Crystal, Space group, Case, Method, Remark, Result, measured
L12 Pt3Fe, -, +0.8% biaxial strain in the (001) plane, PBEsol, not the ground state, density of states N(E) averaged over approximately EF ± 0.2 eV 1.171 states/eV per atom; average vF 3.064 10⁵ m/s; electron spin polarization in an energy window around EF -41.48 %; largest local spin magnetic moment μ_spin 3.278 Bohr magnetons; E(ε) − E(0) 1.822 meV per atom; mean in-plane stress σ∥ (positive = tensile) 2.495 GPa, "unstrained Pt3Fe (Pm-3m): ordered moment 3.3 μB (for Fe, neutron diffraction)"
AgYSSe, "Cmm2, No. 35", +1.5% uniaxial strain along [010], r2SCAN, doubtful, static dielectric constant 17.9, -
Al4NiLaGe2, "R-3m, No. 166", -2% biaxial strain in the (0001) plane, MACE-MPA-0 (machine-learned potential), without LO-TO splitting, highest Γ-point phonon frequency 301 1/cm, -
AlGa4As5, R3m, -, rev-vdW-DF2, -, computed min. direct gap 0.493 eV, "Al0.2Ga0.8As (alloy, F-43m): band gap 1.7 eV (film, host layers of quantum well solar cell)"
fluorite-type silica, -, -, DD-PBE0, -, computed min. direct gap 4.120 eV, "SiO2 (P42/mnm): optical gap 8.75 eV (single crystal, 290 K, optical absorption threshold)"
ordered Ge0.6Si0.4, "Imm2, No. 44", -, HISS, -, computed min. direct gap 1.139 eV, -
WCaS4, "I41/a, No. 88", -, HSE06, -, computed min. direct gap 1.741 eV, -
Na2FrAsO4, "I-42m, No. 121", -, r2SCAN, without LO-TO splitting, highest Γ-point phonon frequency 788 1/cm, -